Calculated properties

- Li$_4$SiCS$_6$ (C2, monoclinic): DFT-PBE electron band mass 1.20 m_e
- Ni4Cd3Ge3 (P2/m), at 15 GPa: DFT-PBEsol volume 13.9 A^3/atom
- AuSn$_2$ (Fm$\bar{3}$m, cubic): DFT-PBEsol (remark: doubtful) avg. Fermi velocity v$_F$ 9.654 10⁵ m/s
- HfSSe, two-dimensional crystal: DFT-PBEsol E$_{vac}$ − E$_{VBM}$ 5.67 eV
- Li$_2$AgIn (F$\bar{4}$3m, cubic): DFT-PBEsol incompressibility 51 GPa
- CuAu-ordered Ga$_{0.5}$Al$_{0.5}$As: PBE+D3 hole effective mass m$_h$* harmonically averaged over directions 0.141 m_e
- IrCoAl$_4$ (P4/mmm, tetragonal): DFT (LDA) lowest zone-center optical phonon frequency (negative if imaginary) 128.8 1/cm
- CaPbHfTiO$_6$ (Pm, monoclinic), at 12 GPa: MACE-MPA-0 (machine-learned potential) volume 12.4 A^3/atom
- WMoS3Se (P3m1), -1.2% biaxial strain in the (0001) plane: r²SCAN+D3(BJ) electron band mass 0.54 m_e
- Zn$_4$HfSiO$_8$ (I$\bar{4}$, tetragonal): PBE0@PBE theoretical minimum direct energy gap 5.146 eV
- ordered InP$_{0.25}$As$_{0.75}$ (I$\bar{4}$2m, tetragonal): PW91 (remark: doubtful: it includes the strain energy of another functional's geometry) energy relative to the ordered P$\bar{4}$m2 structure -0.936 meV atom⁻¹
- ordered Zr$_{0.25}$Ti$_{0.75}$O$_2$ (Cm, monoclinic), biaxially strained by +3% in the (010) plane: rigid-ion Morse (force field) elastic strain energy 21.40 meV atom⁻¹, mean in-plane stress σ$_∥$ (positive = tensile) 8.519 GPa
- FeTeO4 (Cmmm): DFT-PBEsol (remark: not the ground state) arithmetic mean of the Voigt and Reuss shear moduli 73.85 GPa, Hill-averaged Young's modulus 193.4 GPa, highest Γ-point phonon frequency of the simulation cell 566.0 1/cm, largest on-site spin moment 3.537 μ_B
- ordered Sn$_{0.5}$Ge$_{0.25}$Si$_{0.25}$O$_2$ (I$\bar{4}$, tetragonal): DFT-PBEsol unit-cell edge length a 4.757 Å, cell parameter along the c axis 10.70 Å, volumetric mass density 6.395 g cm⁻³, mean nearest-neighbour (NN) spacing 1.787 Å, d$_{min}$(Sn–first shell) 2.066 Å, maximum distance from Sn to its first-shell neighbors 2.260 Å
- MgSr$_2$TeO$_6$ (P4/mmm, tetragonal), P4/mmm-ordered, unlike-pair fraction 67%: r²SCAN+D4+SOC volume 12.6 A^3/atom
- BiSb$_3$Se$_4$Te$_2$ (R3m, rhombohedral): PBE+D3(BJ) volumetric mass density 6.704 g cm⁻³, mean nearest-neighbour (NN) spacing 2.928 Å, unit-cell edge length a 4.138 Å, cell parameter along the c axis 57.40 Å, mean bond length between the Bi site and its 6 nearest neighbours 2.958 Å
- MoSi2-type AlAu2 (I4/mmm): DFT-PBEsol volume 16.1 A^3/atom
- WMo7N8 (P-6m2), -2% uniaxial strain along [1-100]: DFT-PBEsol average lateral strain 0.486 %
- K$_4$ZnBiAs (R3m, rhombohedral): DFT-PBE electron band mass 0.20 m_e
- ZrNiAl (P$\bar{6}$2m, hexagonal), biaxially strained by -4.5% in the (0001) plane: DFT-PBEsol (remark: doubtful) elastic strain energy 9.261 meV atom⁻¹
- Na$_6$ZnSn$_2$ (C2/m, monoclinic), biaxially strained by +3.6% in the (010) plane: PET-OMat-S (machine-learned potential) elastic strain energy 7.461 meV atom⁻¹, mean in-plane stress σ$_∥$ (positive = tensile) 1.094 GPa
- antimony pentoxide (Sb$_2$O$_5$) (P2$_1$/c, monoclinic): DFT-r2SCAN average distance from the Sb site to its first coordination shell 1.934 Å
- barium titanate (BaTiO$_3$) (Amm2, orthorhombic): CHGNet 0.3.0 (machine-learned potential) volume 13.6 A^3/atom [measured: volume 12.85 Å³/atom (diffraction)]
- SrAl6HfO12 (C2), -1.5% biaxial strain in the (001) plane: DFT-PBE hole effective mass m$_h$* harmonically averaged over directions 3.040 m_e, elastic strain energy 2.257 meV atom⁻¹, mean in-plane stress σ$_∥$ (positive = tensile) -1.587 GPa
- Al$_5$InWO$_{12}$ (P1, triclinic), biaxially strained by +0.5% in the (001) plane: DFT-PBEsol hole effective mass m$_h$* harmonically averaged over directions 3.097 m_e
- Zn$_3$PbSn$_2$P$_6$ (P$\bar{4}$m2, tetragonal), -3.6% biaxial strain in (100), no Poisson relaxation: DFT-PBE mean nearest-neighbour (NN) spacing 2.380 Å, d$_{min}$(Pb–first shell) 2.563 Å, maximum distance from Pb to its first-shell neighbors 2.575 Å
- LiPd (P-6m2), -1.5% biaxial strain in the (10-10) plane: DFT-PBE density of electronic states g(E) within roughly 0.2 eV on either side of the Fermi level 0.310 states/eV per atom, avg. Fermi velocity v$_F$ 7.515 10⁵ m/s, elastic strain energy 3.034 meV atom⁻¹, mean in-plane stress σ$_∥$ (positive = tensile) -2.221 GPa
- arsenic telluride (As$_2$Te$_3$), two-dimensional crystal, in-plane strain: +1.6%, biaxial: PBE+D3 (remark: without LO-TO splitting) highest optical phonon frequency at Γ 202 1/cm
- In$_6$P$_5$As (Pm, monoclinic), biaxially strained by +2% in the (001) plane: DFT-PBEsol elastic strain energy 8.289 meV atom⁻¹, mean in-plane stress σ$_∥$ (positive = tensile) 2.496 GPa
- copper(II) sulfide (CuS) (P4$_2$/mmc, tetragonal), +1.6% strain along [100], no Poisson relaxation: DFT-PBEsol theoretical band gap 0.00 eV
- ordered Mn$_3$Sn$_{0.5}$Ge$_{0.5}$C (P4/mmm, tetragonal), -4.5% biaxial strain in (001), no Poisson relaxation: DFT-PBEsol magnetic moment per atom 0.53 μB/atom [measured: unstrained Mn3Sn0.5Ge0.5C (alloy, Pm-3m): saturation moment per atom 0.144 μB (1.8 K, isothermal magnetization M(H))]
- HfMoCN (R3m, rhombohedral): PET-OMat-S (machine-learned potential) second-order elastic constant C$_{11}$ 295.1 GPa, second-order elastic constant C$_{12}$ 184.7 GPa, second-order elastic constant C$_{13}$ 107.0 GPa, second-order elastic constant C$_{33}$ 253.8 GPa, second-order elastic constant C$_{44}$ -126.1 GPa